{"formula": "CuNi2CrO6", "sg": "No. 146", "xc": "r2SCAN+U", "theoretical VBM–CBM gap [eV]": 0.0}
{"formula": "LuAg3Sb2", "sg": "No. 129", "case": "spin-restricted", "xc": "r2SCAN+rVV10", "theoretical VBM–CBM gap [eV]": 0.0}
{"formula": "ScGaO3", "sg": "C2/m", "case": "no spin", "xc": "r2SCAN", "atomic volume [Å³ per atom]": 12}
{"formula": "PdHf2O6", "sg": "Pnma", "xc": "r2SCAN", "formation enthalpy [eV per atom]": -2.7}
{"formula": "Rh2Al2Bi", "sg": "No. 164", "xc": "r2SCAN+rVV10", "atomic volume [Å³ per atom]": 18}
{"formula": "Mg3Fe4Pd6ZnAl6", "sg": "Pmmm", "xc": "r2SCAN", "maximum local magnetic moment [μ_B]": 2.22, "saturation magnetisation μ_0M_s [T]": 0.00, "absolute value of the spin polarization at EF [%]": 0.00, "magnetic energy difference ΔE = E_other − EFM (lowest-energy other order) [meV per magnetic atom]": -41}
{"formula": "AlOI", "sg": "Pca21", "xc": "r2SCAN+rVV10", "density [g/cm^3]": 4.16, "decomposition energy (negative if stable) [meV per atom]": 82, "cohesive energy per atom [eV per atom]": 4.79}
{"formula": "BaFe2S4", "sg": "I422", "xc": "HSE06", "theoretical smallest direct band-gap energy Eg,dir [eV]": 2.78}
{"formula": "Mg3TiSe5", "sg": "No. 13", "xc": "r2SCAN+rVV10", "density [g/cm^3]": 4.46, "decomposition energy (negative if stable) [meV per atom]": 28, "cohesive energy per atom [eV per atom]": 4.04}
{"formula": "MnVO3", "sg": "No. 9", "xc": "r2SCAN+U", "energy of the lowest non-altermagnetic order relative to the lowest altermagnetic order [meV per magnetic atom]": -11.6}
{"formula": "BiSi2Se6", "sg": "No. 193", "xc": "r2SCAN+rVV10", "theoretical VBM–CBM gap [eV]": 0.0}
{"formula": "α-MoO3", "sg": "Pnma", "expt.": "volume = 12.68 Å³/atom (293 K, diffraction)", "xc": "r2SCAN+rVV10", "atomic volume [Å³ per atom]": 12}
{"formula": "NaCdAs", "sg": "Pnma", "xc": "r2SCAN", "rigidity modulus [GPa]": 23, "tensile modulus [GPa]": 58}
{"formula": "BaFeZnAs2", "sg": "No. 129", "case": "double counting: fixed, bands: r2scan, kelvin: 600", "xc": "r2SCAN+DMFT at 600 K with a fixed double counting", "magnetic-ion contribution to the states at the poorer edge of the DMFT gap (0 if there is no gap or a wide band sets it) [%]": 0.00}
{"formula": "CsHgBi", "sg": "No. 11", "xc": "r2SCAN", "formation enthalpy [eV per atom]": -0.4}
{"formula": "HfSnSe3", "sg": "No. 62", "xc": "r2SCAN", "total magnetic moment per atom [μ_B/atom]": 0.0}
{"formula": "boron phosphate (BPO4)", "sg": "No. 7", "xc": "r2SCAN0", "formation enthalpy [eV per atom]": -2.5}
{"formula": "Hf3AlN", "sg": "Cmcm", "xc": "derived from VASP (SCAN) and from the RPA on formation and cohesion (on r2SCAN's orbitals)", "abs(ΔEf(RPA) − ΔEf(DFT)) [eV per atom]": 0.06}
{"formula": "Sm2PdGeRu2O12", "sg": "No. 149", "xc": "r2SCAN+rVV10", "formation enthalpy [eV per atom]": -1.9}
{"formula": "Fe2ScSbS5", "sg": "No. 12", "xc": "r2SCAN+rVV10", "density [g/cm^3]": 4.28, "decomposition energy (negative if stable) [meV per atom]": 76, "cohesive energy per atom [eV per atom]": 4.47}
{"formula": "Ti3MnFe2N", "sg": "No. 227", "xc": "r2SCAN", "total magnetic moment per atom [μ_B/atom]": 0.5}
{"formula": "NaMgIrH6", "sg": "No. 216", "xc": "r2SCAN", "theoretical VBM–CBM gap [eV]": 4.0}
{"formula": "Rb3Y2(AsO4)3", "sg": "No. 15", "xc": "r2SCAN", "atomic volume [Å³ per atom]": 16}
{"formula": "NiCrVO5", "sg": "No. 15", "xc": "r2SCAN", "rigidity modulus [GPa]": 71, "tensile modulus [GPa]": 184}
{"formula": "SrAu2S2", "sg": "No. 141", "xc": "HSE06", "theoretical smallest direct band-gap energy Eg,dir [eV]": 2.58}
{"formula": "CaSmCoRuSi2", "sg": "P4/nmm", "xc": "r2SCAN", "rigidity modulus [GPa]": 51, "tensile modulus [GPa]": 126}
{"formula": "Zn3ZrS5", "sg": "No. 156", "xc": "r2SCAN+rVV10", "formation enthalpy [eV per atom]": -1.2}
{"formula": "Li6Nb4Mn5H30", "sg": "Imm2", "case": "(010) surface", "xc": "r2SCAN", "γ_surf [J/m2]": 0.9}
{"formula": "Zn2O", "sg": "No. 166", "xc": "r2SCAN", "density [g/cm^3]": 6.31, "decomposition energy (negative if stable) [meV per atom]": 265, "cohesive energy per atom [eV per atom]": 2.75, "total density of states (TDOS) at EF [per eV per atom]": 0.08}
{"formula": "TaRh3Si", "sg": "P63/mmc", "xc": "r2SCAN", "formation enthalpy [eV per atom]": -0.5}
{"formula": "NiGaSbS4", "sg": "No. 10", "xc": "r2SCAN+rVV10", "formation enthalpy [eV per atom]": -0.5}
{"formula": "Sr2HgSn", "sg": "No. 123", "xc": "r2SCAN+rVV10", "density [g/cm^3]": 6.46, "cohesive energy per atom [eV per atom]": 2.72, "total density of states (TDOS) at EF [per eV per atom]": 0.383}